Calculated properties

- LiLu4AlSe8 (F-43m), -1.2% isotropic strain within the (110) plane: PBEsol electron effective mass 0.27 m_e
- Ge2SnSiO8 (Pm), +1% biaxial strain in the (001) plane, other dimensions held: PBEsol electron effective mass 0.23 m_e
- Sn3SO6 (Cmcm), on the lattice of Pb3SO6: LDA electron effective mass 0.86 m_e
- ordered Si1.5Ge1.5N4 (Pm), +1.2% isotropic strain within the (001) plane: PBE electron effective mass 0.36 m_e
- cubic strontium titanium oxide: AM05 electron effective mass 0.55 m_e; vs measured: electron mass 1.8 mₑ (roughly, a density-of-states mass, at light doping, below 9 K, from the electronic specific heat, on Nb-doped single crystals)
- SnSi6C7 (R3m): r²SCAN electron effective mass 0.44 m_e
- MgAg2SiS4 (I-4): PBEsol electron effective mass 0.22 m_e
- manganese diiodide (C2/m), uniaxial strain ε = -0.8% along [010]: rev-vdW-DF2 (remark: doubtful) electron effective mass 1.62 m_e
- Ba3SrNb2O9 (P63/mmc): PBE (remark: doubtful) electron effective mass 1.68 m_e
- PdBrCl (Cc), uniaxial strain ε = +2% along [100]: rev-vdW-DF2 electron effective mass 0.67 m_e
- BiFe2AlO6 (R3), -4.5% isotropic strain within the (0001) plane: PBE (remark: doubtful) electron effective mass 2.18 m_e
- Si2GeO6 (C222), +3% biaxial strain in the (001) plane: PBEsol electron effective mass 0.53 m_e
- ordered Mo0.25W0.75S0.5Se1.5, 2D form: PBE electron effective mass 0.51 m_e
- NaBiS2 (I41/amd), +3% biaxial strain in the (001) plane: rVV10 electron effective mass 0.16 m_e
- ScLuBiAlO6 (R3): PBE electron effective mass 1.25 m_e
- Cd3Pb3S5Se (P3m1): PBEsol electron effective mass 0.73 m_e